Computed values

SrSbAsO6 (11-20) surface (No. 149), 10.2 Å thick film by PBEsol+D3(BJ) → IP 7.13 eV
In2GeSiO7 (No. 8), Sc replacing In (Sc(In)), on 1 of 6 sublattice sites by WC (remark: doubtful: it includes the strain energy of another functional's geometry) → energy of substitution -5.48 eV
CsVMo2O8, (10-10)-oriented film, roughly 15 angstroms thick by DFT (PBEsol) → lattice parameter a 5.668 angstrom, lattice parameter b 7.965 angstrom, mean nearest-neighbor separation 1.849 angstrom, separation of the outermost nuclei along the surface normal 12.76 angstrom
Zr3IrN (Cmcm), neutral Zr-on-Ir antisite, 30-atom cell, from the pure elements by PET-MAD-S 1.6 (machine-learned potential) → E_f 3.32 eV
PbHgZn2Te4 (No. 25), neutral antisite Hg on the Pb sublattice (Hg(Pb)), 32-atom simulation cell by r2SCAN meta-GGA → mean outward relaxation of the nearest neighbours around the defect -0.225 angstrom, largest displacement of a host atom 0.238 angstrom
NaMg2InSe4 (I-42m), (100) surface, 12.5 Å film by HISS → calculated minimum direct band gap 2.520 eV
Si4C3Sn (No. 160), neutral Sn vacancy (V(Sn)), relative to the pure elements, supercell of 32 atoms by DFT (PBEsol) → E_f 3.28 eV
Rh4Pt (I4/m), (001) surface, 7.6 Å film by DFT-LDA → D(E) averaged from about 0.2 eV below to about 0.2 eV above EF 1.838 states/eV per atom
SrCuO2 (No. 63), Y replacing Sr (Y(Sr)), on 1 of 8 sublattice sites by r2SCAN meta-GGA → D(E) averaged from about 0.4 eV below to about 0.4 eV above EF 0.223 states/eV per atom
Sc4RhNi2 (No. 166), neutral interstitial Ni (Ni(i)), 28-atom simulation cell by DFT-LDA → D(E) averaged from about 0.4 eV below to about 0.4 eV above EF 0.703 states/eV per atom
iron tetranitride (No. 2), As replacing N (As(N)) (3-fold site), on 1 of 28 sublattice sites by r2SCAN+rVV10 → D(E) averaged from about 0.4 eV below to about 0.4 eV above EF 0.202 states/eV per atom, spin polarization near the Fermi level 7.33 %, total spin moment ms of the cell 0.179 Bohr magnetons, maximum site-projected spin moment 0.483 Bohr magnetons
Hf2ZrS3Se3 (No. 146) by GLLB-SC → conduction-band effective mass 0.61 m_0
Ca2Pt3PdZn4 (P-4m2), Cd substituting for Zn (site 2 of 3), 1 in 16 by r2SCAN meta-GGA → D(E) averaged from about 0.4 eV below to about 0.4 eV above EF 0.301 states/eV per atom
thallium cadmium trichloride (No. 74), Br replacing Cl (Br(Cl)) (site 2 of 2), on 1 of 18 sublattice sites by HSE06 hybrid DFT → calculated maximum gap around the Fermi energy 3.308 eV, calculated HOMO-LUMO energy gap ΔEHL 3.308 eV
Rb2TaSCl5 (I4mm), neutral Cl vacancy (5-fold site), 36-atom cell by DFT (PBEsol) (remark: doubtful: the moment doesn't fit the electron count, so bands are partly filled on this k-mesh) → total spin moment ms of the cell 0.509 Bohr magnetons, maximum site-projected spin moment 0.210 Bohr magnetons
Ni3GeSi2 (100) surface (No. 11), 11.4 Å thick film by SevenNet-0 (machine-learned potential) → γ_surf 1.25 J/m2
Pt8ZnCd5Al2 (No. 38) by HSE06 hybrid DFT → E_form -0.64 eV/atom
B2 PdAl (Pm-3m) by r2SCAN+D3(BJ)-ATM (remark: doubtful) → D(E) averaged from about 0.4 eV below to about 0.4 eV above EF 0.322 states/eV per atom
YbNi4As2 (001) surface (No. 136), 9.2 Å thick film by DFT (PBEsol) → work function φ 4.28 eV
TaAu, (101) film, about 12 Å thick ({111} on the underlying cubic axes), with Zr for the outermost Ta by HISS → calculated Eg 0.00 eV
Hg7BiO8 (Cm), close pair by HSE06+D3(BJ) (remark: doubtful: it includes the strain energy of another functional's geometry) → pairwise interaction energy ΔE_int (positive = repulsive) -1.215 eV
LaPt3Al2 (110) surface (No. 63), 12.7 Å thick film by r2SCAN meta-GGA → work function φ 3.71 eV
Ru3PtGa4 (10-10) surface (No. 166), 3.7 Å thick film by HSE06 hybrid DFT → D(E) averaged from about 0.2 eV below to about 0.2 eV above EF 0.273 states/eV per atom
epsilon-gallium(II) selenide by DSH → calculated maximum gap around the Fermi energy 2.308 eV, calculated HOMO-LUMO energy gap ΔEHL 2.308 eV; vs experimental value: band gap 2.01 eV (hexagonal layered, 300 K, photoluminescence)